{"compound": "Rh8CoNi", "space_group": "P2/m", "method": "HSE06", "remark": "doubtful", "volume [Å³ per atom]": 13}
{"compound": "Co₂Ge₂Zr", "space_group": "I4/mmm, #139", "method": "HSE03", "volume [Å³ per atom]": 14}
{"compound": "AlCd₄InSi₂Sr₂", "space_group": "C2, #5", "system": "at 0.5 GPa", "method": "r2SCAN", "volume [Å³ per atom]": 24}
{"compound": "In₄P₅Y", "space_group": "I-4m2, #119", "method": "PET-OMat-S (machine-learned potential)", "volume [Å³ per atom]": 27}
{"compound": "4H-Cu", "space_group": "P6₃/mmc, #194", "method": "LDA", "volume [Å³ per atom]": 11, "experimental value": "Cu (Fm-3m): volume = 11.79 Å³/atom (293 K, diffraction)"}
{"compound": "ZnIn2GeN4", "space_group": "I-42m", "method": "HSE06", "volume [Å³ per atom]": 13}
{"compound": "AlGa₂O₆Pd₃", "space_group": "C2/m, #12", "method": "MS-B86bl", "volume [Å³ per atom]": 11}
{"compound": "CdZn3S2Se2", "space_group": "R3m", "method": "PBEsol", "volume [Å³ per atom]": 22}
{"compound": "AsBiSe₃", "space_group": "R3m, #160", "system": "at 1 GPa", "method": "rVV10", "volume [Å³ per atom]": 26}
{"compound": "AsCa₂MgSb", "space_group": "Cmc2₁, #36", "system": "at 4 GPa", "method": "PBEsol", "volume [Å³ per atom]": 25}
{"compound": "Sc₄SeTe₇", "space_group": "Cm, #8", "method": "PET-OMat-S (machine-learned potential)", "volume [Å³ per atom]": 27}
{"compound": "TaRh2Zn", "space_group": "Fm-3m", "method": "HSEsol+SOC", "volume [Å³ per atom]": 14}